Computed values

## YVO4 (I41/amd)
PET-OMAD-S (machine-learned potential) results
volume: 13.1 Å³/atom
measured: volume 13.28 Å³/atom (diffraction)

## KLiPdCl6 (P312), -2.4% biaxial strain in the (11-20) plane, other dimensions held
DFT (r2SCAN) results
remark: without LO-TO splitting
highest phonon wavenumber at q = 0 (without LO–TO splitting): 353 cm⁻¹